CdZn5S6 (space group P3m1) | GGA-PBE | average volume per atom: 21.1 Å³ per atom
Pb3F5Br (space group Cmc2_1, orthorhombic), at 4.5 GPa | LDA | average volume per atom: 16.6 Å³ per atom
ZrSiC2 (space group Cm, monoclinic) | LDA (remark: doubtful) | effective mass of electrons: 1.80 mₑ
WMoSe2Te2 (space group P3m1, trigonal), +1.6% uniaxial strain along [1-100], other dimensions held | rev-vdW-DF2 | energy difference ΔE with respect to the unstrained lattice: 2.598 meV atom⁻¹ | stress along the uniaxial loading direction (positive for tension): 2.337 GPa
Ga6N3AsP2 (space group P31m, trigonal) | GGA-PBE | near-Fermi-level density of states (DOS, window half-width ≈ 0.4 eV): 0.089 states/eV per atom
WMo3 (space group Pmma, orthorhombic) | LDA | near-Fermi-level density of states (DOS, window half-width ≈ 0.2 eV): 0.584 states/eV per atom
AuGaAl2Sb4 (space group Cm, monoclinic) | PET-MAD-S 1.6 (machine-learned potential) | average volume per atom: 29.3 Å³ per atom
Mn5Re2O12 (space group C2/m, monoclinic) | PBE+U | average volume per atom: 12.2 Å³ per atom
PdCo3GeSi3 (space group Pm, monoclinic) | SevenNet-l3i5 (machine-learned potential) (remark: without LO-TO splitting) | maximum zone-center phonon frequency (no LO-TO splitting): 419 cm⁻¹
Zn2STe (space group P-4m2, tetragonal), -2.25% biaxial strain in the (110) plane, other dimensions held | GGA-PBE | reciprocal of the direction-averaged inverse hole effective mass: 0.240 mₑ | energy difference ΔE with respect to the unstrained lattice: 10.16 meV atom⁻¹ | mean in-plane stress σ∥ (positive = tensile): -2.914 GPa
Mg2CoO3F (space group Pnma, orthorhombic) | PBE+U | formation energy per atom: -2.50 eV per atom
Nb2CrSe4 (space group C2/m), +2% uniaxial strain along [100], other dimensions held | GGA-PBEsol (remark: doubtful) | average nearest-neighbor distance: 2.488 Å | minimum first-shell distance around Nb: 2.563 Å | longest Nb bond length in the first coordination shell: 2.898 Å
WMoGeSi3 (space group Cm, monoclinic), +3% uniaxial strain along [100] | PET-OMat-S (machine-learned potential) | energy difference ΔE with respect to the unstrained lattice: 13.63 meV atom⁻¹ | stress along the uniaxial loading direction (positive for tension): 10.11 GPa
Sr2ScNbO6 (space group I4/m, tetragonal), +3% uniaxial strain along [100] | WC | energy difference ΔE with respect to the unstrained lattice: 7.639 meV atom⁻¹ | stress along the uniaxial loading direction (positive for tension): 6.242 GPa
Hg6Si2O7 (space group C2/m, monoclinic) | CHGNet 0.3.0 (machine-learned potential) | average volume per atom: 18.7 Å³ per atom; vs lab value: volume = 16.74 Å³/atom (diffraction)
InAlN2 (space group P3m1, trigonal), +0.8% biaxial strain in the (0001) plane | CHGNet 0.3.0+D3(BJ) (machine-learned potential) | average volume per atom: 13.1 Å³ per atom